As measured, LaAlO3 (amorphous) has a band gap of 5.6 eV. We ran GW (G₀W₀@PBE) on LaAlO₃ [Imma, no. 74] and found that its theoretical band-gap energy is 5.31 eV.
We ran r²SCAN on MgAl₃B₈ [Pmmm, no. 47] (+1.2% equibiaxial strain in (001)) and found that its theoretical band-gap energy is 0.00 eV.
When MgF2 (P42/mnm) at ambient pressure is measured, the band gap is 12.4 eV (reflectance). We ran GW (G₀W₀@LDA) on fluorite-type MgF₂ (P = 4 GPa) and found that its theoretical band-gap energy is 11.11 eV.
We ran r2SCAN+D3(BJ) on K2CdH2Br2 [P4/mmm] and found that its theoretical band-gap energy is 0.85 eV.
When VTiCN [P4/mmm, no. 123] (uniaxially strained by +1% along [001]) is calculated with r²SCAN, the theoretical band-gap energy is 0.00 eV.
We ran revPBE on Nb₃Mo₃Al₂ [R32, no. 155] (-1% equibiaxial strain in (0001)) and found that its theoretical band-gap energy is 0.00 eV.
We ran r²SCAN on Cd₂ZnS₃ [I4̄m2, no. 119] (+3% (001) biaxial strain, out-of-plane dimension fixed) and found that its theoretical band-gap energy is 1.57 eV.
We ran DFT-LDA on Ge₂SbGaTe₅ [P3m1, no. 156] (-4.5% (0001) biaxial strain, out-of-plane dimension fixed) and found that its theoretical band-gap energy is 0.00 eV.
We ran revPBE on Ta3V3GaGe [R3] (+1.5% biaxial strain in the (10-10) plane) and found that its theoretical band-gap energy is 0.00 eV.
In the lab, SiO2 (phase not stated) shows a band gap of 8.95 eV. When α-cristobalite SiO₂ is calculated with rVV10, the theoretical band-gap energy is 5.24 eV.
We ran GW (G₀W₀@PBE) on GaAl₂As₃ [I4̄m2, no. 119] (+1% equibiaxial strain in (001)) and found that its theoretical band-gap energy is 1.74 eV.
When Zr₃MoTi₄Si₈ [Pmm2, no. 25] is calculated with GGA-PBEsol, the theoretical band-gap energy is 0.00 eV.
We ran HSE06@PBE on K₂NaGaP₂ [Ibam, no. 72] (uniaxially strained by +3% along [010]) and found that its theoretical band-gap energy is 1.90 eV.
As measured, LiBr (Fm-3m) has a band gap of 7.6 eV. We ran GW (G₀W₀@PBE) on rock-salt LiBr [Fm3̄m, no. 225] and found that its theoretical band-gap energy is 7.27 eV.
When VTaSi₄ [C2/m, no. 12] is calculated with AM05, the theoretical band-gap energy is 0.00 eV.
We ran GGA-PBE on TaTi₃Se₈ [P3̄m1, no. 164] (+2.4% equibiaxial strain in (0001)) and found that its theoretical band-gap energy is 0.00 eV.